Calculated properties

| formula | space group | system | functional | remark | result | measured |
|---|---|---|---|---|---|---|
| GaMn | - | (110)-oriented film, about 9 Å thick ({100} on the underlying cubic axes), with Al for the outermost Ga | LDA | - | average DOS within approximately ±0.2 eV of the Fermi level 0.678 states/eV per atom; spin polarization near E_F -7.35 %; maximum site-projected spin moment 2.306 Bohr magnetons | - |
| In3Al2P2As3 | Cm | neutral Al vacancy (site 2 of 2), 30-atom cell, from the pure elements | r2SCAN | doubtful | defect formation energy 4.60 eV | - |
| GaAlO3 | P-1 | - | PBE0@PBE | - | calculated largest gap near E_F 5.812 eV; calculated E_LUMO − E_HOMO 5.812 eV | GaAlO3 (alloy, R-3c): band gap 6.45 eV (film, XPS energy-loss onset) |
| AlInN5Sc2Y(010) slab | Imm2 | 9.2 Å film | r2SCAN | - | mean nearest-neighbour distance 2.183 Å; geometric slab thickness excluding atomic radii 7.085 Å; shortest interatomic distance 2.020 Å | - |
| GeSb2Se4 | R-3m | neutral Ge(Se) (next to 3 Ge and 3 Se), 28-atom cell, from the pure elements | PET-OMat-S (machine-learned potential) | - | defect formation energy 0.09 eV | - |
| CN2Zr3(10-10) slab | P-3m1 | 8.5 Å film | PBE | - | specific surface energy 2.57 J m-2 | - |
| C3GeSi4 | P-43m | N(C), 16.7% N | WC | - | average DOS within approximately ±0.4 eV of the Fermi level 0.075 states/eV per atom | - |
| HZO | P-4m2 | - | HSE06@PBE | - | calculated largest gap near E_F 6.281 eV; calculated E_LUMO − E_HOMO 6.281 eV | - |
| Ge2MoSi2W(010) slab | Cmmm | 16.2 Å film | PBE | - | average DOS within approximately ±0.2 eV of the Fermi level 0.354 states/eV per atom | - |
| GaInN2 | P4/mmm | - | r2SCAN+D4 | doubtful | average DOS within approximately ±0.4 eV of the Fermi level 0.059 states/eV per atom | - |
| rocksalt indium nitride | - | - | PBE | - | a-axis lattice constant 4.707 Å; ρ_calc 8.206 g/cc; mean nearest-neighbour distance 2.353 Å; mean interatomic distance between indium and its 6 nearest neighbouring atoms 2.353 Å | InN (hexagonal, P63mc): density 6.88 g/cm³ (298 K) |
| As4Ge3O2Si | P1 | - | MACE-MPA-0 (machine-learned potential) | - | isotropic aggregate V_S 2.229 km/s; elastic-constant Debye temperature T_D 260.9 K | - |